Computed values

Ca2NiCuAs2 in No. 187 by HSE => volume per atom 19.8 A^3/atom
Li2Ba2Mg2Al2GeSiN8 in No. 81 by an estimate of Ce³⁺'s light (PBEsol ΔSCF and a learned potential's force constants) => Ce(III) luminescence Stokes shift (est.) 0.16 eV, est. emission FWHM per band (Ce³⁺ doublet, 300 K) 172 meV
KNa11BiNb3O16 in Cm, neutral O vacancy by r2SCANh => change in total cell magnetization due to one vacancy 0.00 Bohr magnetons
CaSbBO5 in C2/c by r²SCAN => formation energy -2.34 eV per atom
BaCaH4 in No. 14 by DD-RSH-CAM with spin-orbit coupling => calculated band gap E_g 4.57 eV
Co2O3 in I41/amd by r2SCAN+U => elastic shear modulus 77 GPa, Young's modulus 201 GPa
BaCoS2 in P21/m by HSE => calculated smallest valence-to-conduction band separation at the same k-point 2.23 eV, calculated band gap including spin-orbit coupling 2.12 eV
Cr8PaTiSn7As7O48 in No. 5 by r2SCAN+U => bulk modulus B_0 218 GPa
Ba2Ag2ThTe5 in No. 12 by r2SCAN+rVV10 => formation energy -1.33 eV per atom
KTmZrSe4 in No. 62 by G0W0 with the Wannier-Mott model (from r2SCAN) (remark: with the binding by the Wannier-Mott model; 4f levels left out) => calculated G0W0+BSE optical gap 1.85 eV, lowest zero-momentum exciton energy E_X (G0W0/BSE) 1.85 eV
TlSi24As8 in No. 164 by r²SCAN => density 3.13 g/cm3, E_compound − E_competing phases 39 meV per atom, crystal binding energy relative to isolated atoms 4.18 eV per atom, density of states at the Fermi level 0.18 per eV per atom
CaCuMnO4 in No. 26 by r2SCAN+U => formation energy -2.00 eV per atom
CsSc17Hf5Se24S12 in No. 1 by r2SCAN+rVV10 => net spin moment 0.00 μB/atom
Pt2CuAl in No. 139, (112) slab, slab: large by r²SCAN => E_ads(F) from r2SCAN -0.96 eV
Ti35N36 in P-31m by r²SCAN => density 5.33 g/cm3, E_compound − E_competing phases 6 meV per atom, crystal binding energy relative to isolated atoms 6.66 eV per atom, density of states at the Fermi level 0.38 per eV per atom
Ta2W5 in C2/m by r²SCAN => density 18.53 g/cm3, E_compound − E_competing phases 13 meV per atom, crystal binding energy relative to isolated atoms 8.06 eV per atom, density of states at the Fermi level 0.40 per eV per atom